Simulation summary

Ti2Pd3In intermetallic (space group No. 164)
functional: r²SCAN
bulk modulus B0: 152 GPa

beryllium nitride Be3N2 (space group No. 206)
functional: r²SCAN
bulk modulus B0: 227 GPa

sodium lead iodide Na2PbI4 (space group No. 65)
functional: r2SCAN+rVV10
bulk modulus B0: 15 GPa

rhombohedral Cr2S3 (space group No. 148)
functional: r²SCAN
bulk modulus B0: 73 GPa

ScRhPtSn intermetallic (space group No. 119)
functional: r²SCAN
bulk modulus B0: 168 GPa

LaBO3 (space group Cmcm)
functional: r²SCAN
bulk modulus B0: 148 GPa

V4Ge2CN (space group No. 164)
functional: r²SCAN
bulk modulus B0: 153 GPa

Tl2HgSnTe4 (space group I-42m)
functional: r2SCAN+rVV10
bulk modulus B0: 27 GPa

PrO (space group Fm-3m)
functional: r²SCAN
bulk modulus B0: 143 GPa

Y4CoB14 (space group P4/mnc)
functional: r²SCAN
bulk modulus B0: 190 GPa

TaNTe (space group No. 166)
functional: r2SCAN+rVV10
bulk modulus B0: 64 GPa

HfZr2N4 (space group Cmcm)
functional: r²SCAN
bulk modulus B0: 238 GPa

Rb2Na4P6O18·6H2O (space group No. 2)
functional: r²SCAN
bulk modulus B0: 27 GPa

Pd5Se8 (space group F-43m)
functional: r²SCAN
bulk modulus B0: 63 GPa

potassium europium chromium oxide KEuCr2O8 (space group No. 12)
functional: r²SCAN
bulk modulus B0: 20 GPa

calcium silver silicide Ca2AgSi2 (space group No. 12)
functional: r²SCAN
bulk modulus B0: 59 GPa

Ca2PtGe3 (space group P6/mmm)
functional: r²SCAN
bulk modulus B0: 70 GPa

lanthanum silver silicide La2AgSi3 (space group No. 44)
functional: r²SCAN
bulk modulus B0: 86 GPa

C8H6Br2CuN2 (space group No. 12)
functional: r2SCAN+rVV10
bulk modulus B0: 22 GPa

lanthanum rhodium germanide La3Rh4Ge4 (space group No. 71)
functional: r²SCAN
bulk modulus B0: 119 GPa

Ti5Si4 (space group P41212)
functional: r²SCAN
bulk modulus B0: 151 GPa

MnIr4 intermetallic (space group No. 87)
functional: r²SCAN
bulk modulus B0: 298 GPa

BaCa2Zn2Ga2 (space group R-3m)
functional: r²SCAN
bulk modulus B0: 34 GPa

NdPO4 (space group P21/c)
functional: r²SCAN
bulk modulus B0: 126 GPa
measured: bulk modulus = 127 GPa (polycrystal)